Calculated properties

crystal	symmetry	system	experimental value	theory	average volume per atom [Å³/atom]
orthorhombic Ti2VHfO8	Cmmm	+0.8% uniaxial strain along [100]	-	SevenNet-0 (machine-learned potential)	11.2
tetragonal Pb4C3Ge	P-4m2	-2% biaxial strain in the (001) plane	-	PBEsol	21.2
tetragonal HgEu2Li2	P4/mbm	-	-	PBE+U	29.6
rhombohedral BiNbLi2O6	R-3	-3% biaxial strain in the (11-20) plane	-	PET-MAD-S 1.6 (machine-learned potential)	10.7
tetragonal Sn3ZnO4	I4mm	-	-	MACE-MPA-0+D3(BJ) (machine-learned potential)	17.9
rhombohedral W2TaN3	R32	-	-	r2SCAN	10.4
defect chalcopyrite Ga2CdTe4	I-4	-0.75% uniaxial strain along [001]	unstrained Ga2CdTe4 (I-4): volume 31.32 Å³/atom (diffraction)	SevenNet-0 (machine-learned potential)	33.5
face-centered cubic Au	-	+1.6% uniaxial strain along [001]	unstrained Au (Fm-3m): volume 16.88 Å³/atom (293 K, diffraction)	PBEsol	17.0
orthorhombic NbRuO4	Cmmm	-	-	PBE	11.5
rhombohedral Ni2Co2RuSi10	R-3m	-	-	GFN1-xTB (tight binding)	14.7
LaYLu2O6	Pm	-1% uniaxial strain along [100]	-	PET-OMAD-S (machine-learned potential)	13.8
trigonal ScAlO3	P3m1	at 4.5 GPa	ScAlO3 (Pnma) at ambient pressure: volume 9.30 Å³/atom (293 K, diffraction)	MACE-MPA-0 (machine-learned potential)	11.1
orthorhombic ordered In0.5Ga0.5As0.875Sb0.125	Amm2	-	-	PBEsol	26.1
rhombohedral ordered In0.75Al0.25P0.25As0.75	R3m	+1.5% biaxial strain in the (0001) plane	-	LDA	26.0
rhombohedral InBN2	R3	-	-	PBEsol	12.3
orthorhombic Al2PbS4	Cccm	+1% biaxial strain in the (001) plane	-	PET-OMat-S (machine-learned potential)	24.1